Simulation summary

| Compound | Space group | experiment | Method | Double refraction | Real part of the refractive index |
|---|---|---|---|---|---|
| orthorhombic lanthanum orthoborate | - | refractive index 1.877 (powder, at 589 nm, middle principal value, grain immersion in white light) | r2SCAN, of the electrons alone, at long wavelengths | 0.102 | 1.898 |
| Sr3Zn3Sb4 | I-43d | - | r2SCAN, of the electrons alone, at long wavelengths | 0.000 | 4.281 |
| LiScTe2 | P-3m1 | - | r2SCAN, of the electrons alone, at long wavelengths | 0.436 | 3.116 |
| TlPbLaCl6 | P-6 | - | r2SCAN, of the electrons alone | 0.006 | 2.098 |
| trigonal potassium fluorogermanate | - | refractive index 1.381 (at 589 nm, least principal value) | r2SCAN, of the electrons alone, at long wavelengths | 0.012 | 1.434 |
| K3F7 | C2/m | - | r2SCAN, of the electrons alone | 0.631 | 1.607 |
| indium sulphide | Fddd | In2S3 (γ, P-3m1): refractive index 2.84 (300 K, Sb-doped) | r2SCAN, of the electrons alone, at long wavelengths | 0.048 | 2.690 |
| ZnAl2SiP4 | Pmn2_1 | - | r2SCAN, of the electrons alone, at long wavelengths | 0.051 | 2.884 |
| KPb2SbTe4 | C2/m | - | r2SCAN, of the electrons alone | 0.920 | 4.261 |
| Rb2Te5 | C2/m | - | r2SCAN, of the electrons alone, at long wavelengths | 1.243 | 3.440 |
| Pb2SeBr2 | Pnma | - | r2SCAN, of the electrons alone, at long wavelengths | 0.224 | 2.776 |
| CsGeI3 | R3m | - | r2SCAN, of the electrons alone, at long wavelengths | 0.021 | 2.611 |
| GaTeCl | Pnnm | - | r2SCAN, of the electrons alone | 0.517 | 2.364 |
| CaLaN2H | R3m | - | r2SCAN, of the electrons alone, at long wavelengths | 0.173 | 2.508 |
| LaSeCl | Pnma | - | r2SCAN, of the electrons alone, at long wavelengths | 0.079 | 2.518 |
| valentinite (diantimony trioxide) | - | size of the birefringence 0.17 (valentinite, single crystal), refractive index 2.35 (orthorhombic, at 589 nm) | HSE06, of the electrons alone, at long wavelengths | 0.176 | 2.063 |